| Crystal | Space group | System | Method | Remark | Result | measured |
|---|---|---|---|---|---|---|
| PdSi2 | Fm-3m | - | DFT (r2SCAN) | - | formation energy -0.15 eV per atom | - |
| RbAuSe | No. 63 | +1% biaxial strain in the (001) plane | PET-OMAD-S+D3(BJ) (machine-learned potential) | - | volume per atom 29.0 Å³ per atom | unstrained RbAuSe (Cmcm): volume = 31.76 Å³/atom (diffraction) |
| WPd₂Se₆ | No. 12 | - | rVV10 | - | N(E) within ~0.2 eV of E_F 0.697 states/eV per atom | - |
| C | No. 166 | +3.6% shear strain between [1-100] and [11-20] | GFN1-xTB (tight binding) | doubtful: the cell may not be fully relaxed | energy relative to the unstrained structure 14.30 meV per atom; τ 14.67 GPa | - |
| Fe₂Co₄Si₃Ge | No. 25 | - | DFT (r2SCAN) | - | N(E) within ~0.2 eV of E_F 0.592 states/eV per atom; degree of spin polarisation around E_F -25.46 %; maximum local spin moment 2.563 Bohr magnetons | - |
| Ga₂Te₅ | No. 87 | +2% uniaxial strain along [100] | hybrid DFT (HSE06) | doubtful | average electron effective mass 0.21 m₀ | - |
| CuSnBi | No. 166 | on the lattice of NiSnBi | r2SCAN+D3(BJ) | - | N(E) within ~0.2 eV of E_F 0.400 states/eV per atom | - |
| Zr₂Au₄Cd₃ | No. 164 | - | DFT (r2SCAN) | - | volume per atom 19.4 Å³ per atom | - |
| InYAl₂N₄ | No. 156 | +3% biaxial strain in the (0001) plane, other dimensions held | DFT (PBEsol) | - | frequency of the lowest Γ-point optical mode (negative values denote imaginary frequencies) 62.56 cm^-1 | - |
| α-Si₃N₄ | - | +1.8% shear strain between [0001] and [11-20] | DFT (r2SCAN) | - | energy relative to the unstrained structure 1.458 meV per atom; τ 2.484 GPa | - |
| Ga₃VO₇ | No. 160 | - | hybrid DFT (HSE06) | - | calculated energy gap 5.12 eV | - |
| HfInS2 | R-3m | - | r2SCAN+rVV10 | - | formation energy -1.36 eV per atom | - |